At the DFT-PBE level, NiAuPb4 (I422) shows an average DOS within approximately ±0.2 eV of the Fermi level of 0.560 states/eV per atom.
According to DFT-PBEsol, La2NiS6Si (P4/mmm) (at 15 GPa) has a dilatation ΔV/V of -11.02 %.
According to HSE06@PBE, ordered W0.5Mo0.5O3 (Imma) (at 4.5 GPa) has a theoretical direct band gap of 1.821 eV.
According to DFT-PBE, AsIn2N (P3m1) ((0001) in-plane biaxial strain of +0.75%) has a V/N of 22.4 Å3/atom.
According to DFT-r2SCAN, Ba2SrHfTi2O9 (Cmmm) (+1% biaxial strain in the (001) plane) has a V/N of 13.3 Å3/atom.
According to SevenNet-l3i5 (machine-learned potential), AuInSeTe (P3m1) has a heat of formation of -0.22 eV/atom.
At the DFT-PBEsol level, LiS2Sc (R-3m) ((0001) in-plane biaxial strain of -2%) shows a static εr of 18.6.
At the optB88-vdW level, ordered PtGe0.125Si0.875 (Cm) shows a V/N of 15.8 Å3/atom.
According to DFT-PBE, V2Zn9Al3 (P-3m1) has a magnetic moment per atom of 0.00 Bohr magnetons per atom.
At the optB88-vdW level, ordered W0.5Mo0.5Al5 (P312) (uniaxial strain ∥ [1-100]: +1.5%, transverse dimensions constant) shows a theoretical energy band gap of 0.00 eV.
According to DFT-PBEsol, AlN3ScY (C2/m) has a ρ_calc of 4.918 g cm⁻³, a mean nearest-neighbour distance of 2.146 Å, an a-axis lattice constant of 5.574 Å, a b of 9.494 Å, a c-axis lattice parameter of 5.554 Å and a conventional-cell β of 111.2 degrees.
According to MACE-MPA-0+D3(BJ) (machine-learned potential), cuprite-type disilver oxide has a wavenumber of the lowest-lying optical phonon at the Brillouin zone centre (negative if imaginary) of 27.19 cm^-1.
According to LAK, Ge2N2O (Cmc21) has a theoretical energy band gap of 3.20 eV.
According to DFT-PBE, I6K2PbSn (P4/mmm) has a ρ_calc of 3.827 g cm⁻³, a mean nearest-neighbour distance of 3.398 Å, an a-axis lattice constant of 6.324 Å, a c-axis lattice parameter of 12.64 Å and a ⟨dNN⟩ (K site, 12-fold coordination) of 4.472 Å.
At the DFT-HSE06 level, AlCr2CuSe6 (R3) shows a maximum local spin moment of 3.147 μB.
At the MACE-MPA-0+D3(BJ) (machine-learned potential) level, ordered Hf0.25Ti0.75O2 (Cm) ((100) in-plane biaxial strain of -1.5%) shows a V/N of 12.5 Å3/atom.
At the DFT-r2SCAN level, Ag5AsBr2 (R-3m) (at 0.5 GPa) shows an average DOS within approximately ±0.2 eV of the Fermi level of 0.169 states/eV per atom.
At the revPBE level, HfO6Pb2Sn (P4/mmm) (remark: doubtful: it includes the strain energy of another functional's geometry) shows a heat of formation of -1.74 eV/atom.
At the DFT-PBEsol level, Li8SnO6 (R-3) shows a wavenumber of the lowest-lying optical phonon at the Brillouin zone centre (negative if imaginary) of 194.1 cm^-1, a direction-averaged optical dielectric constant of 3.305, a n∞ (orientational average) of 1.818 and a linear birefringence (e-ray index minus o-ray index) of 0.024.
According to DFT (LDA), In2GaAlAs2P2 (Pmm2) (+3% shear strain between [100] and [010]) has a theoretical direct band gap of 0.680 eV.
At the DFT-PBE level, Ge3Si3VW2 (Cm) ((001) in-plane biaxial strain of -4.5%) shows an average DOS within approximately ±0.2 eV of the Fermi level of 0.296 states/eV per atom.
At the PET-OMAD-S (machine-learned potential) level, InSbSe3 (Cm) (at 0.5 GPa) shows a V/N of 31.8 Å3/atom.
Experiment gives Ba3S7Zr2 (I4/mmm) a volume of 26.55 Å³/atom (295 K, diffraction). At the r2SCAN+D3(BJ)-ATM level, Ruddlesden-Popper Ba3S7Zr2 (I4/mmm) shows a V/N of 26.6 Å3/atom.
At the DFT-PBE level, Al4Co3 (C2/m) shows a ρ_calc of 4.742 g cm⁻³, a mean nearest-neighbour distance of 2.404 Å, an a-axis lattice constant of 11.26 Å, a b of 3.908 Å, a c-axis lattice parameter of 4.805 Å and a conventional-cell β of 109.4 degrees.